Calculated properties

Sc4TiN5 (space group I4/mmm) | DFT-r2SCAN | optical transmission window width above the lowest-energy plasmon: 0.33 eV | width of the photon-energy interval showing hyperbolic behaviour: 0.00 eV | chroma in the L*a*b* color space: 8 | color coordinate L*: 58 | color coordinate a*: -6 | b* component in CIE L*a*b* color space: -5
Y2FeCrO6(10-1) surface (space group P21/c, No. 14) | r2SCAN+U | γ_surf: 1.63 J m⁻²
Ta3Se2 (space group I4/mmm, No. 139) | the Boltzmann equation for a metal (on r2SCAN's electron-phonon coupling, with PBEsol's spin-orbit correction) | electronic mean free path ℓ at T = 300 K from r²SCAN, with any spin–orbit coupling correction included: 5.8 nm | resistivity due to electron-phonon scattering at 300 K: 38.44 μΩ·cm | r2SCAN square-wire resistivity ρ (w = 8 nm, T = 300 K, any SOC correction included): 37.8 μΩ·cm | τ_Drude (300 K, r2SCAN, SOC-corrected where applicable): 8.2 fs | ρ_max/ρ_min over directions (r2SCAN, SOC-corrected where applicable): 17.73 | phonon-limited resistivity at 300 K along the most conductive direction (r2SCAN, with any spin-orbit correction): 26.35 μΩ·cm
Nb3W2Mo4(01-12) surface (space group P-3m1, No. 164) | DFT-r2SCAN | γ_surf: 3.12 J m⁻²
ThMg3 (space group P63/mmc) | DFT-r2SCAN | total magnetic moment per atom: 0.00 μB per atom
VAl12 (space group Im-3) | DFT-r2SCAN | total magnetic moment per atom: 0.12 μB per atom
Zr2GeAs3 (space group P-4m2, No. 115) | DFT-r2SCAN | ωp,mid/ωp,max (principal values): 1 | solar-weighted absorptance of a planar surface: 47 % | visible light transmission (VLT) at 10 nm film thickness: 24 % | quasi-static Q_LSPR (−ε1/ε2) at 633 nm: 0.00 | reflectance at 633 nm: 46 % | polarised reflectance contrast ΔR at 633 nm: 3 points
Ca4BiI5 (space group C2/m, No. 12) | Boltzmann equation in r2SCAN | r2SCAN BTE coherent share of κ_lat at 300 K: 10.66 % | κL,max/κL,min (r2SCAN, 300 K): 2.96 | lowest directional κL at 300 K (r2SCAN): 0.54 W/m-K | mean phonon Γ/ω (r2SCAN, 300 K): 3.7 % | lattice thermal conductivity (κxx + κyy + κzz)/3 at 300 K (r2SCAN, BTE): 0.99 W/m-K
Li2Tl2GeTe4 (space group C222, No. 21) | r2SCAN+rVV10 | volume: 31.7 A^3/atom
Cs6ScS4 (space group P63mc, No. 186) | r2SCAN+rVV10 | largest atomic magnetic moment: 0.05 μB | spontaneous magnetization: 0.00 T | abs((N_↑ − N_↓)/(N_↑ + N_↓)) at EF: 0.00 %
wurtzite-derived Mg2PN3 | DD-RSH-CAM | calculated band-gap energy: 6.02 eV [expt.: band gap 5.3 eV (powder, N K-edge X-ray emission and absorption spectroscopy)]
ordered ZnTe0.5S0.5 (space group I-42d, No. 122), temperature: 300, mass of: S, mass: 127.6 | Boltzmann equation in r2SCAN, with S's mass set to 127.6 | coherence fraction κC/(κP + κC) at 300 K from r2SCAN BTE calculations with one element's mass modified: 1.61 % | Γ_4ph/Γ_total of heat-carrying phonons at 300 K (r2SCAN, BTE, mass of one element changed): 13.7 % | κ-weighted median phonon MFP at 300 K with mass substitution on one element (Boltzmann transport, r2SCAN meta-GGA): 148.3 nm | r2SCAN phonon thermal conductivity in the a direction at 300 K from Boltzmann transport theory with one element's mass artificially altered: 14.24 W/m-K | κl,b (300 K, BTE, r2SCAN, mass substitution on one element): 14.24 W/m-K | κph ∥ c (300 K, phonon BTE, DFT-r2SCAN, modified mass for one element): 14.03 W/m-K
V3Te2 (space group I4/mmm, No. 139) | r2SCAN+rVV10 | total magnetic moment per atom: 0.17 μB per atom
YFe6Ga6 (space group Immm, No. 71) | DFT-r2SCAN | elastic shear modulus: 71 GPa | Young's modulus of elasticity: 180 GPa
CsCl-type GdRh(221) surface | DFT-r2SCAN | γ_surf: 1.34 J m⁻²
Zr3FeN(130) surface (space group Cmcm, No. 63) | DFT-r2SCAN | work function Φ: 3.75 eV